DFT results

* triclinic NaAuPbTe$_{2}$ (P$\bar{1}$), neutral Te vacancy defect, 30-atom supercell: hybrid DFT (HSE06) calculated widest gap near the Fermi level 1.291 eV, calculated gap between filled and empty levels 1.291 eV
* Ga3AlSe4 (P63mc), neutral Ga vacancy (site 2 of 3), 48-atom cell: mBEEF calculated widest gap near the Fermi level 0.542 eV, calculated gap between filled and empty levels 0.000 eV
* LiNbO3-type ZnTiO3 (R3c), Mg substituting for Zn, 1 in 8: DD-r²SCANH calculated widest gap near the Fermi level 5.006 eV, calculated gap between filled and empty levels 5.006 eV [observed: undoped ZnTiO3 (R-3): band gap 3.06 eV]
* trigonal CaMg$_{2}$S$_{3}$ (P$\bar{3}$m1), neutral interstitial Mg, 24-atom supercell: hybrid DFT (HSE06) (remark: doubtful: the moment doesn't fit the electron count, so bands are partly filled on this k-mesh) calculated widest gap near the Fermi level 2.528 eV, calculated gap between filled and empty levels 0.000 eV, net spin moment of the cell 1.5 μB, largest spin moment on one atom 0.168 μB
* trigonal CdHg$_{2}$Te$_{3}$ (P3m1): hybrid DFT (HSE06) calculated widest gap near the Fermi level 0.280 eV, calculated gap between filled and empty levels 0.280 eV
* Cs2PdI2Cl4 (I4/mmm, no. 139), Cs-site Sr, on 1 of 8 sublattice sites: hybrid DFT (HSE06) calculated widest gap near the Fermi level 1.105 eV, calculated gap between filled and empty levels 0.000 eV
* CsK2ScP2O8 (P-3m1), Sr substituting for K, 1 in 4: rev-vdW-DF2 calculated widest gap near the Fermi level 4.483 eV, calculated gap between filled and empty levels 0.000 eV
* MgMo3S4 (P-1): GW (G0W0 from r²SCAN) calculated widest gap near the Fermi level 1.690 eV, calculated gap between filled and empty levels 1.690 eV
* Mg2GeO4 (R-3), neutral Mg vacancy (site 1 of 2), 42-atom cell: BEEF-vdW calculated widest gap near the Fermi level 3.186 eV, calculated gap between filled and empty levels 0.036 eV [observed: Mg2GeO4 (spinel, Fd-3m): optical gap 5.1 eV (film, spectroscopic ellipsometry)]
* rhombohedral CaBi$_{2}$SnO$_{6}$ (R3), Sn-site Sb, sublattice concentration 1/4: DFT (r2SCAN) calculated widest gap near the Fermi level 3.404 eV, calculated gap between filled and empty levels 0.000 eV
* orthorhombic TiSi$_{2}$C$_{3}$ (Imm2), Si-site Ga, sublattice concentration 1/10: hybrid DFT (HSE06) calculated widest gap near the Fermi level 1.694 eV, calculated gap between filled and empty levels 0.000 eV
* stishovite (silica), Si-site Se, 12.5% Se substitution: DFT (r2SCAN) calculated widest gap near the Fermi level 3.351 eV, calculated gap between filled and empty levels 3.351 eV [observed: undoped SiO2 (P42/mnm): optical gap 8.75 eV (single crystal, 290 K, optical absorption threshold)]
* BiIn$_{3}$Te$_{6}$, neutral Te vacancy defect (site 4 of 6) in a sheet, 40-atom supercell: HISS calculated widest gap near the Fermi level 0.377 eV, calculated gap between filled and empty levels 0.377 eV
* monoclinic SrAgCrSe$_{3}$ (P2$_{1}$/m), Se-site Br (next to 3 Ag and 1 Cr), 8.33% Br substitution: HSE12s (remark: doubtful) calculated widest gap near the Fermi level 1.119 eV
* rhombohedral NaBa$_{3}$BiO$_{6}$ (R$\bar{3}$c): DFT (LDA) calculated widest gap near the Fermi level 1.962 eV, calculated gap between filled and empty levels 1.962 eV
* LiCl (F-43m): hybrid DFT (HSE06) calculated widest gap near the Fermi level 7.390 eV, calculated gap between filled and empty levels 7.390 eV [observed: LiCl (NaCl structure, Fm-3m): band gap 9.5 eV (approximate value)]
* tetragonal ordered In$_{0.25}$Ga$_{0.5}$Al$_{0.25}$P (I$\bar{4}$): AM05 calculated widest gap near the Fermi level 1.632 eV, calculated gap between filled and empty levels 1.632 eV
* rhombohedral SnB$_{2}$TiO$_{6}$ (R$\bar{3}$): hybrid DFT (HSE06) calculated widest gap near the Fermi level 3.170 eV, calculated gap between filled and empty levels 3.170 eV
* orthorhombic NaHgPO$_{4}$ (Cmcm): r²SCANh calculated widest gap near the Fermi level 3.093 eV, calculated gap between filled and empty levels 3.093 eV
* wurtzite boron phosphide, B-site Li, sublattice concentration 1/24: GFN1-xTB (tight binding) calculated widest gap near the Fermi level 2.264 eV, calculated gap between filled and empty levels 0.000 eV [observed: undoped BP (F-43m): band gap 2.0 eV (300 K)]
* α-lithium nitridovanadate, neutral Li vacancy defect (next to 5 Li, 4 N and 1 V), 48-atom supercell: DD-RSH-CAM calculated widest gap near the Fermi level 2.833 eV, calculated gap between filled and empty levels 1.532 eV, net spin moment of the cell 1 μB, largest spin moment on one atom 0.433 μB
* NaYP2S6 (P-1, no. 2), neutral vacancy on the S sublattice (site 3 of 6), 40-site supercell: DFT (PBEsol) calculated widest gap near the Fermi level 2.384 eV, calculated gap between filled and empty levels 2.384 eV
* trigonal ordered In$_{0.75}$Al$_{0.25}$P$_{0.5}$As$_{0.5}$ (P3m1), neutral interstitial Al, 32-atom supercell: hybrid DFT (HSE06) calculated widest gap near the Fermi level 0.318 eV, calculated gap between filled and empty levels 0.000 eV
* tetragonal Mg$_{3}$CdZn$_{2}$O$_{6}$ (P$\bar{4}$m2): DFT (r2SCAN) calculated widest gap near the Fermi level 1.443 eV, calculated gap between filled and empty levels 1.443 eV
* monoclinic Al$_{7}$N$_{2}$As$_{5}$ (Cm): hybrid DFT (HSE06) calculated widest gap near the Fermi level 0.384 eV, calculated gap between filled and empty levels 0.384 eV
* 6H-barium titanate: HISS calculated widest gap near the Fermi level 4.025 eV, calculated gap between filled and empty levels 4.025 eV [observed: BaTiO3 (tetragonal perovskite): band gap 3.2 eV (approximate value)]
* InGa3Te3S (P3m1), neutral In-on-S antisite, 32-atom cell: SOGGA11-X (remark: doubtful: a missing or small moment may come from starting with too little spin, or none) calculated widest gap near the Fermi level 0.339 eV, calculated gap between filled and empty levels 0.000 eV, net spin moment of the cell 0.000 μB, largest spin moment on one atom 0.000 μB
* Ga7As5Sb2 (P1), neutral As-on-Sb antisite (site 2 of 2), 28-atom cell: hybrid DFT (HSE06) calculated widest gap near the Fermi level 0.759 eV, calculated gap between filled and empty levels 0.759 eV
* tetragonal La$_{5}$AgS$_{8}$ (I$\bar{4}$), neutral S vacancy defect (site 1 of 2), 28-atom supercell: SCAN+rVV10 calculated widest gap near the Fermi level 1.069 eV, calculated gap between filled and empty levels 1.069 eV
* trigonal ordered HfSnS$_{2.5}$Se$_{1.5}$ (P3m1), S-site As (site 4 of 5), sublattice concentration 1/15: HSE06+D3(BJ) (remark: doubtful) calculated widest gap near the Fermi level 1.111 eV, net spin moment of the cell 0.000 μB, largest spin moment on one atom 0.001 μB
* tetragonal Al$_{5}$NP$_{4}$ (I$\bar{4}$), neutral N antisite on the P site, 30-atom supercell: PBEsol+D3 calculated widest gap near the Fermi level 1.337 eV, calculated gap between filled and empty levels 1.337 eV
* NaMgSb (P4/nmm), Cu substituting for Mg, 1 in 8: PBEsol+D3 calculated widest gap near the Fermi level 0.903 eV, calculated gap between filled and empty levels 0.000 eV